With r²SCAN, we obtain for tetragonal HfAu₂ (space group I4/mmm, #139) (remark: the magnetic order is undecided) a highest magnetic moment on any atom of 0.09 μ_B, a saturation magnetization of 0.04 T, an absolute value of the spin polarization at E_F of 27 % and an energy by which FM order is favored over the best competing order of 4 meV per magnetic atom.
Calculations on rhombohedral TlCrS₂ (space group R3m, #160) with HSE06+D3 yield a highest magnetic moment on any atom of 2.88 μ_B, a saturation magnetization of 0.43 T and an energy by which FM order is favored over the best competing order of 0.0 meV per magnetic atom. Experimentally, TlCrS2 (phase not stated) has a saturation moment per atom of 0.497 μB (powder, 3 K).
Calculations on monoclinic Y₄IrI₅ (space group C2/m, #12) with r2SCAN+rVV10 (remark: the magnetic order is undecided) yield a highest magnetic moment on any atom of 0.09 μ_B, a saturation magnetization of 0.04 T, an absolute value of the spin polarization at E_F of 62 % and an energy by which FM order is favored over the best competing order of 3 meV per magnetic atom.
Calculations on tetragonal LiCo₂FeO₄ (space group I-42m, #121) with r2SCAN+U yield a highest magnetic moment on any atom of 3.71 μ_B, a saturation magnetization of 0.13 T and an energy by which FM order is favored over the best competing order of -140 meV per magnetic atom.
With r2SCAN+U, we obtain for cubic AlUO₃ (space group Pm-3m, #221) a highest magnetic moment on any atom of 2.63 μ_B, a saturation magnetization of 0.00 T and an energy by which FM order is favored over the best competing order of -5 meV per magnetic atom.
With r²SCAN, we obtain for tetragonal VFe₂ (space group I4/mmm, #139) a highest magnetic moment on any atom of 2.64 μ_B, a saturation magnetization of 1.07 T and an absolute value of the spin polarization at E_F of 6 %.
With r²SCAN, we obtain for tetragonal Ni₅PdGaTe₂ (space group I4mm, #107) (remark: the magnetic order is undecided) a highest magnetic moment on any atom of 0.12 μ_B, a saturation magnetization of 0.01 T, an absolute value of the spin polarization at E_F of 0.0 % and an energy by which FM order is favored over the best competing order of 0.0 meV per magnetic atom.
With r2SCAN+rVV10, we obtain for orthorhombic K₂CrAs (space group Cmcm, #63) a highest magnetic moment on any atom of 3.72 μ_B, a saturation magnetization of 0.00 T and an energy by which FM order is favored over the best competing order of -143 meV per magnetic atom.
Calculations on triclinic ScCrSe₂S (space group P-1, #2) with r²SCAN yield a highest magnetic moment on any atom of 2.84 μ_B, a saturation magnetization of 0.33 T and an energy by which FM order is favored over the best competing order of 7.1 meV per magnetic atom.
Calculations on rhombohedral chromium(III) selenide (space group R-3, #148) with r2SCAN+rVV10 yield a highest magnetic moment on any atom of 2.99 μ_B, a saturation magnetization of 0.70 T, an absolute value of the spin polarization at E_F of 99 % and an energy by which FM order is favored over the best competing order of 7 meV per magnetic atom. In the lab, it shows an ordered moment of 2.6 μB (for Cr, 6.5 K, quoted from the magnetic structure study of Adachi et al.).
With r²SCAN, we obtain for ReB2C (space group C2/m) (remark: the magnetic order is undecided) a highest magnetic moment on any atom of 1.14 μ_B, a saturation magnetization of 0.18 T, an absolute value of the spin polarization at E_F of 27 % and an energy by which FM order is favored over the best competing order of 3 meV per magnetic atom.
With r²SCAN, we obtain for tetragonal W₃Mn₃C (space group P4/mmm, #123) a highest magnetic moment on any atom of 2.71 μ_B, a saturation magnetization of 0.72 T, an absolute value of the spin polarization at E_F of 50 % and an energy by which FM order is favored over the best competing order of 109 meV per magnetic atom.
With r2SCAN+U, we obtain for triclinic SrCrF₆ (space group P-1, #2) (remark: the magnetic order is undecided) a highest magnetic moment on any atom of 1.62 μ_B, a saturation magnetization of 0.24 T and an energy by which FM order is favored over the best competing order of 0.0 meV per magnetic atom.
Calculations on NiAs-type manganese selenide with r2SCAN+rVV10 yield a highest magnetic moment on any atom of 4.30 μ_B, a saturation magnetization of 0.00 T and an energy by which FM order is favored over the best competing order of -192 meV per magnetic atom.
Calculations on MgMn2Sb2 (space group P-3m1) with r2SCAN+rVV10 yield a highest magnetic moment on any atom of 4.17 μ_B, a saturation magnetization of 0.00 T and an energy by which FM order is favored over the best competing order of -244 meV per magnetic atom.
Calculations on monoclinic vanadyl hydroxide (space group C2/c, #15) with r2SCAN+D4 yield a highest magnetic moment on any atom of 0.71 μ_B, a saturation magnetization of 0.00 T and an energy by which FM order is favored over the best competing order of -2.1 meV per magnetic atom.